Simulation summary

[HSE] Rb3ScI6 (space group Fm-3m): theoretical band gap Eg = 3.63 eV
[GGA-PBEsol] GaInS2, two-dimensional (2D) nanosheet, -3% biaxial strain in its plane: theoretical band gap Eg = 2.19 eV
[GGA-PBE] chalcopyrite magnesium silicon nitride, +1.6% uniaxial strain along [001], other dimensions held: theoretical band gap Eg = 3.45 eV [expt.: unstrained MgSiN2 (Pna21): band gap = 5.6 eV (X-ray emission and absorption)]
[HSE] zinc metasilicate (space group Pnma, #62): theoretical band gap Eg = 5.80 eV
[GGA-PBEsol] MnP-type NiSi (space group Pnma), +1% uniaxial strain along [010], other dimensions held: theoretical band gap Eg = 0.00 eV [expt.: unstrained NiSi (Pnma): band gap = 0 eV (a metal, no gap)]
[PBE0@PBE] S2SeZn3 (space group Imm2, #44), -2% biaxial strain in the (010) plane: theoretical band gap Eg = 3.65 eV
[r²SCAN] Au3NaSe2 (space group P-3m1, #164): theoretical band gap Eg = 1.07 eV
[HSE06@PBE] orthorhombic dicalcium silicide, -3% uniaxial strain along [010], other dimensions held: theoretical band gap Eg = 0.81 eV [expt.: unstrained Ca2Si (Pnma): band gap = 0.9 eV (298 K)]
[PBE0@PBE] PbSnSSe (space group Amm2), at 6 GPa: theoretical band gap Eg = 1.28 eV
[HSE06@PBE] AlAs3In2 (space group I-4m2, #119): theoretical band gap Eg = 0.98 eV
[r²SCAN] Nd2NiO4 (space group Fmmm, #69): theoretical band gap Eg = 0.37 eV
[HSE06@PBE] BiSbTe3, two-dimensional (2D) nanosheet, +2% biaxial strain in its plane: theoretical band gap Eg = 1.00 eV
[rVV10] SnCuO2 (space group Cm): theoretical band gap Eg = 0.00 eV
[rev-vdW-DF2] BrNNb (space group Pmn2_1, #31), +1.5% uniaxial strain along [100], other dimensions held: theoretical band gap Eg = 0.00 eV
[GGA-PBE] defect chalcopyrite cadmium aluminum sulfide: theoretical band gap Eg = 2.72 eV [expt.: band gap = 4.2 eV (tetragonal, approximate)]
[DFT-LDA] C2Si9Sn (space group Cm, #8), -1% uniaxial strain along [010]: theoretical band gap Eg = 0.00 eV
[DFT-LDA] Cd3HgTe4 (space group Cm, #8), +1% biaxial strain in the (100) plane (remark: doubtful: the gap is so narrow that the bands may be crossed or inverted): theoretical band gap Eg = 0.14 eV [expt.: Cd0.75Hg0.25Te (alloy, F-43m): optical gap = 1.15 eV (film, electrodeposited as x = 0.72, annealed at 300 C with Hg loss, optical absorption)]
[GGA-PBEsol] FeMn2Ni5 (space group Pmmm, #47): theoretical band gap Eg = 0.00 eV
[GW (G0W0 from PBEsol)] sodium niobium oxide (space group R3m, #160), +2.4% biaxial strain in the (0001) plane: theoretical band gap Eg = 3.94 eV [expt.: unstrained NaNbO3 (Pbcm): band gap = 3.48 eV]
[GGA-PBE] Cr2N5Nb3 (space group C2/m, #12), +2.4% biaxial strain in the (100) plane: theoretical band gap Eg = 0.00 eV
[HSE] copper(I) chromite (space group C2/m, #12): theoretical band gap Eg = 3.31 eV [expt.: CuCrO2 (R-3m): band gap = 3.2 eV]
[PBEsol0] Cd2SSe (space group P3m1): theoretical band gap Eg = 2.25 eV
[HSE06@PBE] zinc(II) selenide, +2% biaxial strain in the (001) plane, other dimensions held: theoretical band gap Eg = 2.13 eV [expt.: unstrained ZnSe (F-43m): band gap = 2.7 eV (bulk)]
[GLLB-SC] SSe3Sn2 (space group P-3m1, #164), +3% biaxial strain in the (0001) plane: theoretical band gap Eg = 0.72 eV
[GGA-PBE] AgCuNb2 (space group P4mm, #99): theoretical band gap Eg = 0.00 eV
[GFN1-xTB (tight binding)] MoS4W (space group P-6m2, #187), +5.4% shear strain between [1-100] and [0001] (remark: doubtful: it relaxed to a cell whose proportions differ from the given one's by over 8%): theoretical band gap Eg = 0.93 eV [expt.: unstrained MoS4W (alloy, P63/mmc): band gap = 1.4 eV (photoluminescence at ambient conditions)]
[r²SCAN] Cu6B2C3O3 (space group Pmm2): theoretical band gap Eg = 0.00 eV
[rev-vdW-DF2] GeSb2Se4, two-dimensional (2D) nanosheet (remark: doubtful: the gap is so narrow that the bands may be crossed or inverted): theoretical band gap Eg = 0.07 eV
[HSE06@PBE] KNbO3 (space group Pm-3m), -2% biaxial strain in the (001) plane: theoretical band gap Eg = 3.46 eV
[HSE06@PBE] Mg3O4Zn (space group Pm-3m, #221), +2.4% shear strain between [001] and [110]: theoretical band gap Eg = 4.00 eV
[DFT-LDA] zirconium(IV) sulfide (space group P-3m1, #164): theoretical band gap Eg = 0.53 eV [expt.: band gap = 1.82 eV]
[r²SCAN] Pb3STe2 (space group I4/mmm, #139), +1.6% biaxial strain in the (001) plane: theoretical band gap Eg = 0.70 eV